Computed values

When monoclinic InGaAlN3 [P2_1, monoclinic] is calculated with PBE+D3, the computed smallest direct gap is 1.862 eV. We ran HSEsol on the (11-20) surface of InAl2P3 [P3m1] (5.9 Å film) and found that its computed smallest direct gap is 1.263 eV. When a (010)-cut slab of YScInN3 (about 7 Å thick (on the ordered crystal's own axes), with La for the outermost Y) is calculated with DFT (LDA), the computed smallest direct gap is 1.382 eV. When the (110) surface of BN [F-43m] (6.4 Å film) is calculated with DFT-PBEsol, the computed smallest direct gap is 2.486 eV. When BN (hexagonal (layered), P63/mmc) is measured, the smallest direct gap is 6.42 eV (film, 300 K, photocurrent excitation spectroscopy). We ran DFT-PBEsol on trigonal InGa2As3(11-20) surface [P3m1, trigonal] (4.1 Å film) and found that its computed smallest direct gap is 1.706 eV. We ran PBE0@PBE on rhombohedral Al2O3(11-20) surface [R-3, rhombohedral] (9.6 Å film) and found that its computed smallest direct gap is 6.222 eV. Experiment gives bulk Al2O3 (α (corundum), R-3c) a band gap of 9.0 eV (approximate value). We ran GLLB-SC on trigonal CaMg2Sb2(0001) surface [P-3m1, trigonal] (22.7 Å film) and found that its computed smallest direct gap is 2.868 eV. We ran DFT-PBE on trigonal Sc2InAlN4(11-20) surface [P3m1, trigonal] (6.9 Å film) and found that its computed smallest direct gap is 1.537 eV. We ran HSE06@PBE on chalcopyrite AgGaSe2 and found that its computed smallest direct gap is 1.302 eV. When it is measured, the band gap is 1.8 eV (chalcopyrite, 298 K). When the (010) surface of Ga2Al3NP4 [Cm] (7.4 Å film) is calculated with DFT-PBE, the computed smallest direct gap is 1.570 eV. When rhombohedral Cd4HgSSe4 [R3m, rhombohedral] is calculated with DFT-PBEsol (remark: doubtful: the gap is so narrow that the bands may be crossed or inverted), the computed smallest direct gap is 0.027 eV. When chalcopyrite MgSiN2(110) surface [I-42d, tetragonal] (9.8 Å film) is calculated with PBE0@PBE, the computed smallest direct gap is 4.873 eV. When MgSiN2 (Pna21) is measured, the smallest direct gap is 6.35 eV (film, optical transmittance). When a (110)-cut slab of GaP (about 10 Å thick) is calculated with rev-vdW-DF2, the computed smallest direct gap is 1.651 eV. We ran HSE06@PBE on orthorhombic CdZn4STe4 [Imm2, orthorhombic] and found that its computed smallest direct gap is 1.697 eV. When a sheet of α-GeSe [Pnma] (2 layers) is calculated with r²SCAN+rVV10, the computed smallest direct gap is 1.159 eV. In the lab, GeSe (Pnma) shows a smallest direct gap of 1.52 eV (nanostructure, 4 layers, diffuse reflectance). When monoclinic Sb4Se3Te3(010) surface [C2/m, monoclinic] (8.3 Å film) is calculated with DFT-PBE, the computed smallest direct gap is 0.885 eV. When tetragonal HfO2 is calculated with revPBE, the computed smallest direct gap is 4.734 eV. In experiments on HfO2 (phase not stated), the smallest direct gap is 5.9 eV. We ran DFT-PBEsol on trigonal SrCd2Sb2(11-20) surface [P-3m1, trigonal] (9.6 Å film) and found that its computed smallest direct gap is 0.740 eV. When an isolated sheet of monoclinic ZrPtS2Se2 [Pm, monoclinic] (1 layer) is calculated with rev-vdW-DF2, the computed smallest direct gap is 0.965 eV. We ran PBE0@PBE on wurtzite CdSe(11-20) surface (4.3 Å film) and found that its computed smallest direct gap is 3.688 eV. Experimentally, bulk CdSe (P63mc) has a band gap of 1.7 eV (bulk). When rhombohedral InAlSb2 [R3m, rhombohedral] is calculated with PBE+D3, the computed smallest direct gap is 0.203 eV. We ran PBE0@PBE on orthorhombic Ga2Al3P3As2(100) surface [Imm2, orthorhombic] (4.0 Å film) and found that its computed smallest direct gap is 3.425 eV. When a sheet of 2H-WTe2 [P63/mmc] (3 layers) is calculated with HSE06@PBE, the computed smallest direct gap is 1.439 eV. We ran PBE+D3(BJ) on an isolated sheet of monoclinic TiS3 [P2_1/m, monoclinic] (1 layer) and found that its computed smallest direct gap is 0.286 eV. In experiments on bulk TiS3 (P21/m), the band gap is 1.0 eV. When tetragonal SiS2 is calculated with DFT-PBEsol, the computed smallest direct gap is 3.005 eV. We ran PBE+D3(BJ) on an isolated sheet of trigonal WSSe [P-3m1, trigonal] (1 layer) and found that its computed smallest direct gap is 1.814 eV. In the lab, WSSe (alloy, P63/mmc) shows an optical gap of 1.77 eV (1 layer, micro-photoluminescence peak). When trigonal MgGeN2(11-20) surface [P3m1, trigonal] (9.6 Å film) is calculated with DFT-PBEsol, the computed smallest direct gap is 0.776 eV. As measured, MgGeN2 (Pna21) has a band gap of 4.28 eV (film, optical transmittance). When tetragonal SiGe [I-4m2, tetragonal] is calculated with GLLB-SC, the computed smallest direct gap is 0.930 eV. When an isolated sheet of epsilon-InSe [P-6m2, hexagonal] (1 layer) is calculated with HSE06@PBE, the computed smallest direct gap is 2.374 eV. Measurements on InSe (P-6m2) find an optical gap of 1.9 eV (film, 2 layers, 300 K, photoluminescence). When orthorhombic RuSeTe [Pmn2_1, orthorhombic] is calculated with optB86b-vdW, the computed smallest direct gap is 0.834 eV. When orthorhombic Cd3SSe2 [Cmc2_1, orthorhombic] is calculated with PBE0@PBE, the computed smallest direct gap is 2.135 eV. When orthorhombic Cd2SiO4 [Pbam, orthorhombic] is calculated with HSE06+D4, the computed smallest direct gap is 2.403 eV.